First-principles data

rhombohedral BaRhInSn in R3m, rhombohedral
functional: PBEsol
resistivity ρ at 300 K: 47.1 uOhm cm

hexagonal LaIr$_{2}$Al$_{3}$ in P6/mmm, hexagonal
functional: r²SCAN
resistivity ρ at 300 K: 20.2 uOhm cm

NiCu2Al3 in Cmmm, on the lattice of PtCu2Al3
functional: r²SCAN
resistivity ρ at 300 K: 9.1 uOhm cm

trigonal La$_{3}$Sb$_{2}$Se in P$\bar{3}$m1, trigonal
functional: r²SCAN
resistivity ρ at 300 K: 34.5 uOhm cm

orthorhombic Ca$_{2}$Al$_{2}$In in Immm, orthorhombic
functional: r²SCAN
resistivity ρ at 300 K: 28.1 uOhm cm

tetragonal V$_{3}$B$_{2}$ in P4/mbm, tetragonal
functional: PBEsol
resistivity ρ at 300 K: 9.1 uOhm cm
expt.: resistivity = 19 μΩ cm

tetragonal YIn$_{3}$ in I4/mmm, tetragonal
functional: r²SCAN
resistivity ρ at 300 K: 20.9 uOhm cm
expt.: YIn3 (Pm-3m): resistivity = 8 μΩ cm (single crystal, 295 K, four-wire resistance)

rhombohedral SrAu$_{2}$Zn in R$\bar{3}$m, rhombohedral
functional: PBEsol
resistivity ρ at 300 K: 11.5 uOhm cm

tetragonal PdNiCuIn in I$\bar{4}$m2, tetragonal
functional: r²SCAN
resistivity ρ at 300 K: 4.2 uOhm cm

RuRh4Al5 in P4/m
functional: PBEsol
resistivity ρ at 300 K: 3.3 uOhm cm

YTiB4 in Immm, on the lattice of YZrB4
functional: PBEsol
resistivity ρ at 300 K: 14.7 uOhm cm

cubic CuNiP in F$\bar{4}$3m, cubic
functional: PBEsol
resistivity ρ at 300 K: 7.4 uOhm cm